Computed values

crystal & functional & remark & maximum zone-center phonon frequency (no LO-TO splitting) [cm^-1] & experiment \\
\hline
alpha-germanium & r²SCAN & without LO-TO splitting & 297 & highest zone-centre phonon = 300.5 cm⁻¹ (diamond cubic, 300 K, micro-Raman spectroscopy) \\
gahnite (zinc aluminate) & GGA-PBEsol & without LO-TO splitting & 752 & highest zone-centre phonon = 758 cm⁻¹ (single crystal, Raman) \\